r2SCAN run on Cs2Rb4O (I4/mmm), (107) surface finished: surface energy = 0.09 J/m2
HSE06 run on Y4PtS2 (Cmcm) finished: calculated band gap = 0.00 eV
the study of doping limits (r²SCAN, against HSE06's band edges) run on huntite-type yttrium gallium borate finished: n-type doping limit below the conduction-band bottom = 1.75 eV, p-type doping limit above the valence-band top = 1.27 eV
r2SCAN run on K5BaTaP4 (Cc), (130) surface plane (remark: may be polar) finished: surface energy = 0.37 J/m2
HSE06 run on Sr3Ga2O6 (R3c) finished: calculated least direct gap = 4.67 eV, calculated band gap with spin-orbit coupling = 4.67 eV
HSE06 run on LaBiOSe2 (P4/nmm) finished: calculated least direct gap = 1.02 eV
r²SCAN+rVV10 run on beta-tellurium(IV) oxide (Pbca) finished: energy of formation = -1.13 eV/atom; vs lab value: formation enthalpy -77.1 kcal/mol, or -1.11 eV/atom (tellurite)
r2SCAN run on CuAlSnSe4 (I-4), (116) surface plane (remark: perhaps lowered by a distortion) finished: surface energy = 0.56 J/m2
the study of doping limits (r²SCAN, against HSE06's band edges) run on thortveitite-type dimagnesium diphosphate finished: n-type doping limit below the conduction-band bottom = 2.34 eV, p-type doping limit above the valence-band top = 1.17 eV
r2SCAN run on K2TeO4 (P21/c) finished: density = 3.28 g/cm³, energy above competing phases = 50 meV/atom, cohesive energy = 3.70 eV/atom
r2SCAN run on Ca6ZnHf(BO3)6 (R-3), spin-restricted finished: volume = 11.1 Å³/atom
HSE06 run on Cu2CdSiTe2S2 (C2) finished: volume = 23.5 Å³/atom
r²SCAN+rVV10 run on FeNbSe3 (P-31c) finished: net moment = 0.12 μB/atom
r2SCAN run on Fe5CoAl6 (P2/m) finished: root-mean-square Fermi velocity = 2.22 10⁵ m/s, plasma frequency along a = 2.52 eV, plasma frequency along b = 1.93 eV, plasma frequency along c = 2.43 eV
r2SCAN run on Sr8Hf7TiN16 (C2/m), (12-1) surface finished: surface energy = 0.76 J/m2
HSE06 run on Ca2RuO4 (Pbca) finished: volume = 12.7 Å³/atom; vs lab value: volume 12.69 Å³/atom (diffraction)
r²SCAN+U run on anatase (titanium(IV) oxide) finished: energy of a vacancy of O in a face = 4.95 eV
r²SCAN+rVV10 run on Ca5Al2Sb6 (Pbam) finished: bulk modulus = 45 GPa; vs lab value: bulk modulus 39.4 GPa (speed of sound)
r2SCAN run on Ba3Ir2Ga (P21/c) finished: volume = 32.3 Å³/atom
r2SCAN run on Rb3YF6 (I4/mmm), (310) surface (remark: perhaps lowered by a distortion) finished: surface energy = 0.13 J/m2
r2SCAN run on Lu2Pd2Sn (P4/mbm) finished: bulk modulus = 104 GPa
G0W0@r²SCAN (with r²SCAN's spin-orbit coupling added) run on Ca6GaN5 (P63/mcm) finished: calculated least direct gap by G0W0 with spin-orbit coupling = 2.00 eV, calculated excess of the least direct gap over the band gap by G0W0 with spin-orbit coupling = 0.26 eV
r2SCAN run on Mn5Si3-type Zr5Si3 (P63/mcm) finished: net moment = 0.00 μB/atom
PBEsol run on Ca16Sn15SiO48 (P-1) finished: net moment = 0.00 μB/atom